compound & space group & system & expt. & functional & result \\
\hline
Sn3Si5 & P-43m & +2.4% uniaxial strain along [111], other dimensions held & - & PBEsol & E_strain 6.041 meV per atom; uniaxial stress (+ tensile, − compressive) 3.151 GPa \\
scandium indium sulfide ScInS3 & Cm, no. 8 & - & - & MACE-MPA-0 (machine-learned potential) & atomic volume 22.1 Å3/atom \\
Al2PAs & R3m & -0.5% biaxial strain in the (0001) plane & - & SevenNet-l3i5 (machine-learned potential) & atomic volume 21.9 Å3/atom \\
Mg2GeO4 & Fd-3m & - & volume = 10.01 Å³/atom (diffraction) & MS2 & atomic volume 10.1 Å3/atom \\